C6H4Br2ClN (P21/c): theory against experiment

### Volume
| source | value | notes |
|---|---|---|
| experiment | 14.33 Å³/atom | 296 K, diffraction |
| r2SCAN+rVV10 | 13.48 Å³/atom | calculated |